DFT results

## Cs2Mo3O10 (C2/c, #15)
G0W0 with the Bethe-Salpeter equation (from r²SCAN) results
calculated E_g^opt (G0W0+BSE): 3.59 eV
lowest G₀W₀-BSE excitation energy at Q = 0: 3.67 eV
calculated binding energy of the exciton associated with the optical gap: 2.33 eV

## InRbTe2 (R-3m, #166)
HSE06 results
calculated E_gap: 1.0 eV

## LiGeCl3 (R3c), (02-21) surface
r²SCAN+rVV10 results
surface energy per unit area: 0.2 J m-2

## rock-salt SrS (Fm-3m)
r²SCAN+rVV10 results
V/N: 27 Å^3/atom
measured: volume 27.14 Å³/atom (diffraction)

## ZnSnAsP (Cc)
HSE06 results
calculated minimum direct band gap: 1.21 eV

## KNaTe (Pnma)
r²SCAN+rVV10 results
calculated minimum direct band gap: 2.66 eV

## SrV3O8 (Cm)
r2SCAN results
calculated minimum direct band gap: 0.80 eV
calculated band gap in the presence of spin-orbit coupling: 0.44 eV

## F5OSn2 (C2/m, #12)
r2SCAN results
elastic shear modulus: 26 GPa
E: 68 GPa

## FePd5 (Cmmm, #65)
OFR2 results
maximum local magnetic moment: 3.43 Bohr magnetons
volume magnetization μ_0M: 0.69 T
unsigned degree of spin polarisation at E_F: 47 %
energy gain of the FM state over the most stable alternative spin configuration: 39.7 meV per magnetic atom

## S6Sn5 (C2/m, #12)
HSE06 results
calculated E_gap: 0.7 eV

## CoFe6Ge (R-3m, #166)
PBEsol+DMFT at 600 K with a fixed double counting, paramagnetic results
DMFT gap in the paramagnetic phase: 0.0 eV
largest single-axis instantaneous local moment from dynamical mean-field theory: 2.56 Bohr magnetons
largest long-lived local moment of the paramagnet along a single axis from dynamical mean-field theory: 2.23 Bohr magnetons

## CaTi2SnO6 (Pmm2)
r2SCAN results
ΔE_f: -3.0 eV atom⁻¹